CuIn4Sb (C2/m) / GGA-PBEsol (remark: without LO-TO splitting) / top optical phonon: 177 cm⁻¹
half-Heusler HfIrBi (F-43m) / PET-OMat-S (machine-learned potential) / shear modulus (Hill average): 54.28 GPa / Young's modulus (Hill average): 142.7 GPa / elastic constant C11: 202.1 GPa / elastic constant C12: 90.79 GPa / elastic constant C44: 53.38 GPa / Poisson's ratio (Hill average): 0.314
La2PSb (R-3m) / r²SCAN / computed band gap: 0.00 eV
Be2Si2P3As (C2) / HSE / computed smallest direct gap: 1.766 eV / hole mass (harmonic mean over directions): 0.281 m_e
La4Y2O9 (P-3m1) / MACE-MPA-0 (machine-learned potential) / bulk modulus: 114 GPa
ScRuGa (P-62m) / r²SCAN / volume: 16.2 Å³ per atom
MgMnNi4Au2N2 (I4/mmm), (100)-plane biaxial strain: -3% / vdW-DF-cx (remark: not the ground state) / density of states within about 0.2 eV of the Fermi level: 0.480 states/eV per atom / spin polarisation near the Fermi level: 2.93 % / largest spin moment on one atom: 3.025 μB
Mg2CuIn (Cmmm) / PET-OMat-S (machine-learned potential) / shear modulus (Hill average): 20.10 GPa / Young's modulus (Hill average): 53.36 GPa / Poisson's ratio (Hill average): 0.328 / longitudinal speed of sound in a polycrystal: 4.016 km/s / transverse speed of sound in a polycrystal: 2.034 km/s / elastic Debye temperature: 252.6 K
Sc2FeCuCo4C2 (I4/mmm) / r²SCAN (remark: without LO-TO splitting) / top optical phonon: 706 cm⁻¹
MgTiIrAl (F-43m) / r²SCAN (remark: without LO-TO splitting) / top optical phonon: 373 cm⁻¹
Sc2BiAs (R-3m) / r²SCAN / density of states within about 0.2 eV of the Fermi level: 0.187 states/eV per atom / mean Fermi velocity: 6.099 10⁵ m/s
SrMgZn2Ga (Imm2) / r²SCAN / electron-phonon coupling constant λ: 0.508 / electrons' mean free path at 300 K: 6.574 nm
Ni2CuSn (I4/mmm), (001)-plane biaxial strain: +2% / LDA / density of states within about 0.2 eV of the Fermi level: 0.590 states/eV per atom / mean Fermi velocity: 5.132 10⁵ m/s / energy relative to the unstrained cell: 2.632 meV/atom / mean in-plane stress, positive in tension: 1.042 GPa
TiTaWPt (P4mm) / HSE / density of states within about 0.2 eV of the Fermi level: 0.493 states/eV per atom / mean Fermi velocity: 4.523 10⁵ m/s
ZrAuCuAl (F-43m) / SOGGA11 / density of states within about 0.2 eV of the Fermi level: 0.360 states/eV per atom / mean Fermi velocity: 6.204 10⁵ m/s
Li3TaSe2Te2 (Cmm2), uniaxial strain ∥ [010]: +0.75% / HSE / computed band gap: 2.80 eV
CsCl-type RuSi (Pm-3m) / r²SCAN (remark: without LO-TO splitting) / top optical phonon: 236 cm⁻¹
chalcostibite CuSbS2 (Pnma), uniaxial strain ∥ [010]: -2.4% / PBEsol+D3(BJ) / computed band gap: 0.83 eV [lab value: unstrained CuSbS2 (Pnma): band gap = 1.5 eV]
ZrNi2P2 (I4/mmm), ε_biax = +1% in the (100) plane, all other strains zero / HSE / lowest optical phonon at the zone centre (negative if imaginary): 141.7 cm⁻¹
LaTiPt2Ge2 (P-3m1) / SevenNet-l3i5 (machine-learned potential) / energy of formation: -0.96 eV per atom
SrPt2ZnAl (I-4m2) / GGA-PBEsol / volume: 19.3 Å³ per atom
TaVIr2O8 (Immm) / PBEsol+SOC / density of states within about 0.4 eV of the Fermi level: 0.427 states/eV per atom / largest spin moment on one atom: 1.070 μB / largest orbital moment on one atom, in size: 0.018 μB
Na2Li2CaP2 (R-3m), -2.4% uniaxial strain along [1-100], other dimensions held / LDA / energy relative to the unstrained cell: 3.545 meV/atom / uniaxial stress, positive in tension: -2.598 GPa
AlB2-type LuB2 (P6/mmm) / GGA-PBEsol (remark: doubtful) / highest zone-centre vibration of the computed cell: 711.7 cm⁻¹
BaMoRuAs2 (I-4m2) / r²SCAN / density: 7.286 g/cm³ / mean distance to the nearest neighbour: 2.684 Å / lattice constant a: 4.053 Å / lattice constant c: 13.43 Å / mean distance from the Mo site to its 8 nearest neighbours: 2.680 Å
W3Zn2CdAl6 (Fmmm) / GGA-PBEsol (remark: doubtful: it relaxed to a cell whose proportions differ from the given one's by over 8%) / density of states within about 0.4 eV of the Fermi level: 0.135 states/eV per atom / shear modulus (Hill average): 104.1 GPa / Young's modulus (Hill average): 256.1 GPa / highest zone-centre vibration of the computed cell: 392.2 cm⁻¹ / energy of mixing from WZnAl2 and WCdAl2 in the I4/mmm structure: 11.78 meV/atom / Poisson's ratio (Hill average): 0.230
NbZr2Zn3 (P4/mmm) / r²SCAN (remark: doubtful: two programs disagree under PBEsol) / Drude plasma energy (along c): 2.036 eV / resistivity times mean free path, ρλ (along c): 33.39 10⁻¹⁶ Ω m²
cubic CaZrF6, (001)-plane biaxial strain: +0.8% / MACE-MPA-0 (machine-learned potential) / volume: 20.5 Å³ per atom
HfGe2SiO8 (I-4m2) / LDA / volume: 10.3 Å³ per atom
ScTiAu4Al2 (P4/mmm) / HSE / bulk modulus: 140 GPa
BaIr2P2 (I4/mmm) / PET-OMat-S (machine-learned potential) / volume: 20.3 Å³ per atom [lab value: volume = 19.58 Å³/atom (diffraction)]
Ag2LiGaF6 (Fm-3m) / r²SCAN / volume: 11.5 Å³ per atom